Calculated properties

ZnInAlSe$_4$ in No. 82 by GGA-PBEsol -> volume 25.2 Å³/atom
PbSc$_2$SnO$_6$ in No. 146 by HISS -> volume 12.9 Å³/atom
In$_4$Bi in No. 164 by GGA-PBEsol -> volume 26.9 Å³/atom
Ti$_6$ZnGa in No. 200 by HSE06 hybrid DFT -> volume 16.1 Å³/atom
Ba$_2$AuCu in No. 160, +2.4% strain applied along the [1$\bar{1}$00] axis by HSE06 hybrid DFT -> volume 39.6 Å³/atom
AgGeSiP3 in Cm by GGA-PBEsol -> volume 19.8 Å³/atom
Ca2MgPd2 in Immm, +1.6% biaxial strain in the (001) plane by HSEsol -> volume 22.7 Å³/atom
CdI2-type hafnium diselenide, -1.5% strain applied along the [11$\bar{2}$0] axis by r²SCAN+D3(BJ) -> volume 24.8 Å³/atom
CsCaLaCl$_6$ in No. 149 by PET-MAD-S 1.6 (machine-learned potential) -> volume 38.1 Å³/atom
NaYSSe in R3m by PET-OMat-S (machine-learned potential) -> volume 24.4 Å³/atom
ZnCd$_2$HgS$_3$Se in No. 6 by Stillinger-Weber (force field) -> volume 24.3 Å³/atom
RhCu$_2$In in No. 123, +1.2% strain applied along the [001] axis by GGA-PBEsol -> volume 14.0 Å³/atom
SnGe$_3$S$_2$Se$_2$ in No. 160 by SG4 -> volume 21.2 Å³/atom
Al4NP2As in P-4m2 by GGA-PBEsol -> volume 17.8 Å³/atom
In2Ga2AsP2Sb in P2, -2% biaxial strain in the (100) plane by r2SCAN meta-GGA -> volume 25.1 Å³/atom
CaCdHf2O6 in Imm2 by MACE-MPA-0 (machine-learned potential) -> volume 13.0 Å³/atom
Cr$_2$Mn$_3$Al in No. 123, (001)-plane biaxial strain: -1.5% by HSEsol -> volume 10.6 Å³/atom
La$_3$YIn$_2$Se$_3$S$_3$ in No. 8 by GGA-PBEsol -> volume 26.3 Å³/atom
BaCa$_3$Pb$_8$ in No. 155 by r²SCAN+rVV10+SOC -> volume 36.3 Å³/atom
Sc6Ir3CuAg2 in Immm by GGA-PBEsol -> volume 17.1 Å³/atom
HfSn$_3$S$_7$Se in No. 160 by GGA-PBEsol -> volume 23.5 Å³/atom
HfSi$_2$GeO$_8$ in No. 65 by PET-OMAD-S (machine-learned potential) -> volume 9.4 Å³/atom
sodium gallate in No. 122 by PET-OMat-S (machine-learned potential) -> volume 13.5 Å³/atom; vs measured: NaGaO2 (Pna21): volume = 13.12 Å³/atom (diffraction)
YInSbAsO8 in I-4m2 by r²SCAN+D3(BJ)-ATM+SOC -> volume 13.2 Å³/atom
Al$_2$AsSb in No. 160 by SG4 -> volume 25.8 Å³/atom
PtAl$_4$ in No. 166 by r²SCAN+SOC -> volume 15.6 Å³/atom
Lu$_2$TiO$_5$ in No. 63 by GGA-PBEsol -> volume 13.7 Å³/atom
Al$_3$B$_3$As$_4$Sb$_2$ in No. 156, (0001)-plane biaxial strain: -0.75% by SG4 -> volume 19.3 Å³/atom
hexagonal ordered Ba0.5Ca0.5O in No. 194 by HISS -> volume 16.8 Å³/atom
SrCaMgAsSb in No. 36 by DFT-LDA -> volume 27.7 Å³/atom
NbN in I41md, -2.4% biaxial strain in the (001) plane by r2SCAN meta-GGA -> volume 10.5 Å³/atom; vs measured: unstrained NbN (Fm-3m): volume = 10.52 Å³/atom (diffraction)
PtSeSO$_8$ in No. 8, (010)-plane biaxial strain: -1.6% by r²SCAN+D3(BJ) -> volume 13.5 Å³/atom